DFT results

Within GGA-PBE, Mg2SnSiO6 [R3] (+1.5% biaxial strain in the (0001) plane) is found to have an average volume per atom of 11 Å³/atom. caesium calcium bromide [P6_3/mmc] was studied in GGA-PBE, where its average volume per atom equals 40 Å³/atom. Within r²SCAN, SiGeP2O [P2_1] is found to have an average volume per atom of 19 Å³/atom. Ga3AlAs3P [Pm] was studied in GFN1-xTB (tight binding), where its average volume per atom equals 23 Å³/atom. Within PBE+D3(BJ), WSnS4 [P2/m] is found to have an average volume per atom of 21 Å³/atom. TiSiN2O [Cc] was studied in GGA-PBEsol, where its average volume per atom equals 14 Å³/atom. ordered Hf0.25Ti0.75N [P-6m2] was studied in MACE-MPA-0 (machine-learned potential), where its average volume per atom equals 10 Å³/atom. Ga4P2AsSb [Pmm2] was studied in SevenNet-l3i5 (machine-learned potential), where its average volume per atom equals 24 Å³/atom. Ga2Al2P3As [Pm] (+3.6% uniaxial strain along [100]) was studied in GGA-PBEsol, where its average volume per atom equals 21 Å³/atom. Within MACE-MPA-0 (machine-learned potential), RuNbO4 [Cmmm] (-0.8% uniaxial strain along [100]) is found to have an average volume per atom of 12 Å³/atom. Within GGA-PBE, silicon-II is found to have an average volume per atom of 15 Å³/atom. Measurements on Si (Fd-3m) find a volume of 20.02 Å³/atom (298 K, diffraction). Within PBEsol+D3(BJ), NaZnHBr2 [Pmmm] is found to have an average volume per atom of 19 Å³/atom. yttrium dicarbide [I4/mmm] was studied in MACE-MPA-0 (machine-learned potential), where its average volume per atom equals 12 Å³/atom. Within SevenNet-l3i5+D3(BJ) (machine-learned potential), TiSiO4 [P2] (+0.8% uniaxial strain along [010]) is found to have an average volume per atom of 15 Å³/atom. CsGeBrI2 [P4/mmm] was studied in GGA-PBEsol, where its average volume per atom equals 38 Å³/atom. Within rev-vdW-DF2, Sb3B5N8 [Pmm2] (at 1 GPa) is found to have an average volume per atom of 12 Å³/atom. CuGaSSe [Cc] was studied in RPBE, where its average volume per atom equals 22 Å³/atom. HfZr4NbN6 [Cm] (-3% biaxial strain in the (001) plane) was studied in PET-MAD-S 1.6 (machine-learned potential), where its average volume per atom equals 11 Å³/atom. Within GGA-PBEsol, HfZr2NbO8 [P-4m2] (-2% biaxial strain in the (110) plane) is found to have an average volume per atom of 10 Å³/atom. Within LDA, Ta2VC3 [Immm] is found to have an average volume per atom of 10 Å³/atom. TaSiC2 [R3m] (-1.6% uniaxial strain along [1-100]) was studied in GGA-PBE, where its average volume per atom equals 12 Å³/atom. Within PBE+D3(BJ), AlB5N5P [P3m1] is found to have an average volume per atom of 10 Å³/atom. RuNi2Ga [Fm-3m] was studied in vdW-DF, where its average volume per atom equals 13 Å³/atom. ZrSnSe4 [Cmmm] was studied in PET-OMat-S (machine-learned potential), where its average volume per atom equals 28 Å³/atom.